Formula	Space group	System	Method	Remark	Result	expt.
Cs2KRhCl6	#225	neutral Cs-on-K antisite defect (Cs_K), 40-atom host supercell	r²SCAN+D3(BJ)	-	calculated widest gap near the Fermi level 1.995 eV; calculated gap between filled and empty levels 1.995 eV	-
Cs4AuHCl2	#10	substitutional I impurity at the Cl site (I_Cl) (site 1 of 2), substituted fraction x = 1/8	HSE06	-	calculated widest gap near the Fermi level 3.272 eV; calculated gap between filled and empty levels 3.272 eV	-
Mg3Zn5Se4Te4	Pm	Br substituting for Te (site 3 of 4), 1 in 8	HSE06	-	calculated widest gap near the Fermi level 1.912 eV; calculated gap between filled and empty levels 0.000 eV	-
Al3BP3As	Pmm2	Sn substituting for P (next to 2 Al and 2 B), 1 in 12	LMBJ	-	calculated widest gap near the Fermi level 0.309 eV; calculated gap between filled and empty levels 0.309 eV	-
Pb4Hf3TiO12	#6	substitutional Al impurity at the Pb site (Al_Pb) (site 2 of 3), x_Al = 12.5%	optB88-vdW	-	calculated widest gap near the Fermi level 2.742 eV; calculated gap between filled and empty levels 0.038 eV	-
BeCdZn2S4	#160	neutral Cd-on-Zn antisite defect (Cd_Zn) (site 2 of 2), 32-atom host supercell	HSE06	-	calculated widest gap near the Fermi level 2.882 eV; calculated gap between filled and empty levels 2.882 eV	-
KTaO3	Pm-3m	Sn substituting for Ta, 1 in 8	AM05	-	calculated widest gap near the Fermi level 2.132 eV; calculated gap between filled and empty levels 0.000 eV	undoped KTaO3 (Pm-3m): band gap 3.4 eV
β-TaNO	-	substitutional Zn impurity at the Ta site (Zn_Ta), substituted fraction x = 1/8	HSE06	-	calculated widest gap near the Fermi level 1.651 eV; calculated gap between filled and empty levels 1.651 eV; net spin moment of the cell 1 μB; largest spin moment on one atom 0.300 μB	undoped TaNO (P21/c): band gap 2.4 eV (powder, diffuse reflectance)
silica	#1	neutral interstitial C atom (C_i), 24-atom host supercell	DSH	doubtful	calculated widest gap near the Fermi level 7.158 eV	undoped SiO2 (amorphous, fused silica): band gap 8.9 eV
ScBiSb2Te6	Cm	-	PBEsol0	-	calculated widest gap near the Fermi level 1.466 eV; calculated gap between filled and empty levels 1.466 eV	-
GeSi4C4Sn	I-4	neutral Si vacancy, 40-atom cell	HISS	-	calculated widest gap near the Fermi level 1.426 eV; calculated gap between filled and empty levels 1.426 eV	-
YInSe2	#166	substitutional Sn impurity at the Y site (Sn_Y), substituted fraction x = 1/7	HSE06	-	calculated widest gap near the Fermi level 1.002 eV; calculated gap between filled and empty levels 0.000 eV	-
PbSnSTe	P1	-	B1WC	doubtful	calculated widest gap near the Fermi level 0.610 eV; calculated gap between filled and empty levels 0.610 eV	-
Mg3MoN4	#12	neutral Mg vacancy (V_Mg) (site 2 of 2), 48-atom host supercell	HSE06	-	calculated widest gap near the Fermi level 2.093 eV; calculated gap between filled and empty levels 0.263 eV; net spin moment of the cell 2 μB; largest spin moment on one atom 0.476 μB	-
B-vanadium pentoxide	#15	substitutional Rh impurity at the vanadium site (Rh_V), x_Rh = 12.5%	r²SCAN+rVV10	-	calculated widest gap near the Fermi level 0.709 eV; calculated gap between filled and empty levels 0.241 eV	undoped V2O5 (Pmmn): band gap 2.1 eV
Cs2BaThS4	P2/m	neutral S-on-Th antisite, 32-atom cell	LDA	-	calculated widest gap near the Fermi level 0.867 eV; calculated gap between filled and empty levels 0.867 eV	-